Simulation summary

[GFN1-xTB (tight binding)] NaCl-type gallium arsenide: bulk modulus B0 = 68 GPa [observed: GaAs (zincblende, F-43m): bulk modulus = 74.8 GPa]
[PET-OMat-S (machine-learned potential)] NbMo5N6 (C2/m, monoclinic): bulk modulus B0 = 334 GPa
[MACE-MPA-0 (machine-learned potential)] MgHfO3 (R3c): bulk modulus B0 = 162 GPa
[CHGNet 0.3.0 (machine-learned potential)] body-centered cubic niobium: bulk modulus B0 = 132 GPa [observed: bulk modulus = 170.2 GPa (bcc)]
[PET-OMAD-S (machine-learned potential)] Pt4Zn3Si3 (P2/m, monoclinic): bulk modulus B0 = 157 GPa
[PBE] L12 Mg3In (Pm-3m, cubic): bulk modulus B0 = 40 GPa
[rigid-ion Morse (force field)] ordered Mg0.2Zn0.8O (R-3m, rhombohedral): bulk modulus B0 = 186 GPa
[MACE-MPA-0 (machine-learned potential)] antifluorite dirhodium phosphide, in the unit cell of Rh2As: bulk modulus B0 = 142 GPa
[PET-MAD-S 1.6+D3(BJ) (machine-learned potential)] NaLiHfMoO6 (R3, rhombohedral): bulk modulus B0 = 99 GPa
[PBEsol] nickel(II) sulfide (P4_2/mmc, tetragonal): bulk modulus B0 = 121 GPa [observed: NiS (phase not stated): bulk modulus = 156 GPa]
[PBEsol] α-silver gallium oxide (R-3m, rhombohedral): bulk modulus B0 = 156 GPa [observed: bulk modulus = 172 GPa (delafossite, powder, high-pressure X-ray diffraction)]
[r²SCAN] YInN2 (P4/mmm, tetragonal): bulk modulus B0 = 169 GPa
[SevenNet-l3i5 (machine-learned potential)] zirconium dioxide (Fm-3m, cubic), in the unit cell of CeO2: bulk modulus B0 = 118 GPa [observed: ZrO2 (cubic, Fm-3m): bulk modulus = 239 GPa (film, nanostructure, nanocrystalline, 5-10 nm grains, stabilizer-free, derived from indentation, nanoindentation)]
[MACE-MPA-0 (machine-learned potential)] Hf2ZrVN4 (Pmm2, orthorhombic): bulk modulus B0 = 248 GPa
[PET-OMat-S (machine-learned potential)] Mg3Zn3S5Se (P3m1, trigonal): bulk modulus B0 = 59 GPa
[PET-OMat-S+D3(BJ) (machine-learned potential)] lithium orthoniobate (Pnma, orthorhombic): bulk modulus B0 = 57 GPa
[PBEsol] In2GaP2As (Imm2, orthorhombic): bulk modulus B0 = 68 GPa
[PBE+D3(BJ)] zinc sulphide (F-43m, cubic), in the unit cell of ZnSe: bulk modulus B0 = 36 GPa [observed: unstrained ZnS (sphalerite, F-43m): bulk modulus = 77.1 GPa (298 K, adiabatic, from single-crystal constants)]
[SevenNet-l3i5+D3(BJ) (machine-learned potential)] MgNiTi2O6 (R3, rhombohedral): bulk modulus B0 = 172 GPa
[PET-OMat-S (machine-learned potential)] PtCo2Si6 (Immm): bulk modulus B0 = 167 GPa
[MACE-MPA-0 (machine-learned potential)] ordered Sn0.25Si0.25Ge0.5 (P-4m2, tetragonal): bulk modulus B0 = 57 GPa
[PBEsol] ordered In0.5Sc0.5N (Cm, monoclinic), in the unit cell of InGaN2: bulk modulus B0 = 206 GPa
[MACE-MPA-0 (machine-learned potential)] wurtzite gallium nitride (P6_3mc, hexagonal): bulk modulus B0 = 155 GPa [observed: bulk modulus = 188 GPa (hexagonal)]
[r²SCAN] diamond-cubic Ge (Fd-3m): bulk modulus B0 = 73 GPa [observed: bulk modulus = 77 GPa (experimental reference value)]
[PBE] ordered In0.25Sc0.25Al0.5N (P-42m, tetragonal): bulk modulus B0 = 158 GPa
[MACE-MPA-0 (machine-learned potential)] Li2PtO2 (Immm), on the lattice of Li2NiO2 (remark: doubtful: it relaxed to a cell whose proportions differ from the given one's by over 8%): bulk modulus B0 = 126 GPa
[GFN1-xTB (tight binding)] Ga5AlN6 (Cm, monoclinic): bulk modulus B0 = 98 GPa
[PBE] Ga2AlP2As (P3m1, trigonal): bulk modulus B0 = 73 GPa
[PET-OMAD-S (machine-learned potential)] ordered CdS0.5Te0.5 (R-3m, rhombohedral): bulk modulus B0 = 64 GPa
[SevenNet-0+D3(BJ) (machine-learned potential)] Sr2ZnTeO6 (C2/m, monoclinic): bulk modulus B0 = 122 GPa
[MACE-MPA-0 (machine-learned potential)] ZrTaCSi (P4/mmm, tetragonal): bulk modulus B0 = 171 GPa
[PET-OMAD-S (machine-learned potential)] Be2Pd3 (Fmmm, orthorhombic): bulk modulus B0 = 177 GPa